Calculated properties

Compound & Space group & Case & lab value & Functional & Remark & Result \\
\hline
cubic boron arsenide & F-43m & (110) slab, 5.1 Å thick film & - & PET-OMat-S+D3(BJ) (machine-learned potential) & - & surface energy 1.90 J/m² \\
trigonal GaAlInN3 & P3m1 & (11-20) slab, 4.6 Å thick film & - & PBEsol & - & mean distance to the nearest neighbour 2.059 Å; distance between the film's outermost nuclei 3.503 Å; shortest distance between two atoms 1.975 Å \\
monoclinic PtNi2 & P2/m & (001) slab, 12.5 Å thick film & - & MEAM (force field) & - & surface energy 1.59 J/m² \\
monoclinic AlInGa8Sb10 & Pm & - & - & PBEsol & - & mean distance from In to its 4 nearest neighbours 2.775 Å; mean distance from Al to its 4 nearest neighbours 2.657 Å \\
monoclinic ScCu3In2O6 & C2/m & (010) slab, 9.8 Å thick film & - & PBE+U & - & calculated band gap 0.87 eV \\
InTe & - & neutral Te vacancy in a sheet, 36-atom cell, Te-rich & - & AM05 & doubtful: it includes the strain energy of another functional's geometry & formation energy 2.00 eV \\
alpha-lithium gallate & - & (11-20) slab, 4.4 Å thick film & - & HSE06@PBE & - & electron affinity 3.17 eV \\
rhombohedral Hf2Ti3N5 & R-3m & - & - & PBEsol & - & density of states within about 0.4 eV of the Fermi level 0.386 states/eV per atom \\
GeSi2 & P3m1 & P substituting for Si (next to 4 Si), 1 in 16 & - & r2SCAN & doubtful: the moment doesn't fit the electron count, so bands are partly filled on this k-mesh & calculated widest gap near the Fermi level 0.247 eV; calculated gap between filled and empty levels 0.000 eV \\
trigonal gadolinium oxyselenide (Gd2O2Se) & P-3m1 & (10-11) slab, 6.0 Å thick film & - & SevenNet-0 (machine-learned potential) & - & surface energy 1.16 J/m² \\
orthorhombic MoReS4 & Pmma & isolated sheet, 1 ML & - & rev-vdW-DF2 & - & work function 4.48 eV \\
Sb2Se25 & C2 & middle pair & - & PBE & doubtful: it includes the strain energy of another functional's geometry & interaction energy of the pair (negative for attraction) -0.108 eV \\
trigonal TiPbS2Se2 & P3m1 & - & - & r2SCAN+rVV10 & - & density of states within about 0.4 eV of the Fermi level 0.298 states/eV per atom \\
2H-gallium(II) sulfide & - & isolated sheet, 2-layer-thick film & - & PBE+D3 & doubtful & hole mass (harmonic mean over directions) 4.303 m_e \\
rhombohedral YInSSe2 & R3m & isolated sheet, 3-layer-thick film & - & PBE+D3(BJ) & - & calculated smallest direct gap 0.613 eV \\
B2 nickel monoaluminide & - & (110) slab, 4.1 Å thick film & - & revPBE & - & surface energy 1.73 J/m² \\
monoclinic NbSSe & Pm & - & - & PBE+D3(BJ) & doubtful & density of states within about 0.4 eV of the Fermi level 0.661 states/eV per atom \\
trigonal InAlBAs3 & P3m1 & - & - & PBE & - & density of states within about 0.4 eV of the Fermi level 0.072 states/eV per atom \\
tetragonal LiAlNi4Se8 & I-4m2 & neutral Se vacancy (next to 1 Al and 3 Ni), calculated in a cell of 28 atoms & - & r2SCAN & - & density of states within about 0.4 eV of the Fermi level 0.613 states/eV per atom \\
alumina (Al2O3) & - & (0001)-oriented slab, about 11 Å thick, with indium in place of the outermost aluminum & - & PBEsol & - & ionization energy 4.58 eV \\
trigonal boron phosphide (BP) & P3m1 & C at the P position (site 1 of 2), site fraction 1/18 & - & LDA & doubtful & net spin moment of the cell 0.258 μB; largest spin moment on one atom 0.006 μB \\
hexagonal magnesium telluride (MgTe) & P63mc & - & MgTe (F-43m): band gap = 3.5 eV (quoted in the Experimental column of Table 1) & PBE+D3 & - & calculated smallest direct gap 2.345 eV \\
BaSrHf2O6 & I-42m & (100) surface, 11.6 Å film & - & PBE & - & ionization energy 5.79 eV \\
trigonal TiV3Al2C2 & P3m1 & (11-20) slab, 4.4 Å thick film & - & revPBE & - & density of states within about 0.2 eV of the Fermi level 0.540 states/eV per atom \\